Simulation summary

Calculations on Cd6S5Se [Cm] (+1% biaxial strain in the (001) plane) with DFT-PBEsol yield a cell parameter a of 15.49 Å, a b lattice parameter of 4.201 Å, a lattice constant c of 9.773 Å, a ρ of 4.950 g/cm³, an average nearest-neighbor distance of 2.538 Å and a d$_{min}$(Se–first shell) of 2.613 Å.
With DFT-PBE, we obtain for AsTe [#225] (+0.8% [111] uniaxial strain) a cell parameter a of 5.925 Å, a ρ of 6.467 g/cm³, an average nearest-neighbor distance of 2.963 Å, a d$_{min}$(As–first shell) of 2.963 Å, a longest As bond length in the first coordination shell of 2.963 Å and an average lateral strain of -0.344 %.
Calculations on CuNi$_3$ [#139] (+1.5% [110] uniaxial strain) with DFT-PBE yield a calculated band gap E$_g$ of 0.00 eV.
Calculations on CsGeBrI$_2$ [#8] with DFT-PBE yield a directional harmonic mean hole mass ⟨1/m$_h$*⟩⁻¹ of 0.239 m_0, a Voigt–Reuss–Hill shear modulus of 3.88 GPa, a VRH Young's modulus of 10.00 GPa, an isotropic Poisson ratio (VRH) of 0.291 and a longitudinal sound speed in the polycrystalline material of 1.825 km s⁻¹.
With PET-MAD-S 1.6 (machine-learned potential), we obtain for Ni$_3$CoGe$_2$Si$_2$ [#6] ((001) biaxial strain, ε = +1.5%) a mean atomic volume of 12.6 Å³/atom.
Calculations on ReTiS2Se2 [P3m1] with DFT (LDA) yield a magnetization M of 0.13 μB/atom.
Calculations on NaLiClBr [#160] with DFT-PBE (remark: without LO-TO splitting) yield a highest phonon wavenumber at q = 0 (without LO–TO splitting) of 287 cm-1.
With r2SCAN+rVV10, we obtain for CrSe$_2$ [#194] a mean atomic volume of 19.0 Å³/atom.
Calculations on HfTi3O8 [C2/m] with DFT-PBE yield a cell parameter a of 9.386 Å, a b lattice parameter of 6.092 Å, a lattice constant c of 4.712 Å, a ρ of 5.548 g/cm³, an average nearest-neighbor distance of 1.977 Å and a β (conventional cell) of 90.41 deg.
With DFT (r2SCAN), we obtain for TlBiS2 [R-3m] (at 1 GPa) a mean atomic volume of 26.7 Å³/atom. When TlBiS2 (R-3m) at ambient pressure is measured, the volume is 26.59 Å³/atom (295 K, diffraction).
Calculations on Be$_3$PBi [#25] with DFT-PBE yield a mean atomic volume of 16.5 Å³/atom.
With rSCAN, we obtain for rock-salt SiC an electronic density of states near the Fermi level (within about 0.2 eV) of 0.136 states/eV per atom.
With DFT-PBEsol, we obtain for NaH [Fm-3m] (-1.2% uniaxial strain along [001]) (remark: doubtful) a directional harmonic mean hole mass ⟨1/m$_h$*⟩⁻¹ of 1.398 m_0.
Calculations on HfZr3Se8 [C2/m] (+1.8% shear strain between [100] and [010]) with DFT-PBEsol yield an energy relative to the unstrained structure of 1.686 meV/atom and a τ of 1.391 GPa.
With DFT (LDA), we obtain for GeS [P63mc] a mean atomic volume of 20.4 Å³/atom. In experiments on GeS (Pnma), the volume is 20.54 Å³/atom (diffraction).
Calculations on Al$_5$B$_2$P$_7$ [#44] with mBJ yield a directional harmonic mean hole mass ⟨1/m$_h$*⟩⁻¹ of 0.404 m_0.